Experimentally, FeKRb2F6 (Fm-3m) has a volume of 17.44 Å³/atom (293 K, diffraction).
Task: estimate the GGA-PBEsol result for cubic FeKRb2F6.
Answer: average volume per atom 17.3 Å³/atom

In experiments on VN (Fm-3m), the volume is 8.77 Å³/atom (diffraction).
Q: What does CHGNet 0.3.0 (machine-learned potential) give for WC-type vanadium mononitride in P-6m2?
A: The average volume per atom is 8.6 Å³/atom.

Q: What does MACE-MPA-0 (machine-learned potential) give for Zr2BaPbO6 in P4/mmm?
A: The average volume per atom is 15.2 Å³/atom.

Q: What does GGA-PBEsol give for Na4Au3 in Cmmm?
A: The average volume per atom is 20.1 Å³/atom.

Q: What does PET-OMat-S (machine-learned potential) give for Al2CaSrO6 in P4/mmm (at 3 GPa)?
A: The average volume per atom is 10.7 Å³/atom.

Q: What does GGA-PBE give for Sr2BN2Br in R-3m?
A: The average volume per atom is 22.2 Å³/atom.

Q: What does PET-MAD-S 1.6+D3(BJ) (machine-learned potential) give for hydrogen in I4/mmm (remark: doubtful: it relaxed to a cell whose proportions differ from the given one's by over 8%)?
A: The average volume per atom is 13.8 Å³/atom.

Measurements on Ru (P63/mmc) find a volume of 13.55 Å³/atom (diffraction).
Q: What does GGA-PBEsol give for Ru in Fm-3m?
A: The average volume per atom is 13.5 Å³/atom.

Task: estimate the GGA-PBEsol result for VGaSe4 in Cmmm.
Answer: average volume per atom 21.5 Å³/atom

Task: estimate the GGA-PBE result for Mg3Sr in P63/mmc (+0.75% biaxial strain in the (0001) plane).
Answer: average volume per atom 30.4 Å³/atom

Task: estimate the vdW-DF-C09 result for PZT 50/50 in P4mm.
Answer: average volume per atom 13.5 Å³/atom

As measured, unstrained CsCNS (Pnma) has a volume of 26.31 Å³/atom (diffraction).
Q: What does PET-OMat-S (machine-learned potential) give for CsCNS in Pnma (-1% biaxial strain in the (001) plane)?
A: The average volume per atom is 28.1 Å³/atom.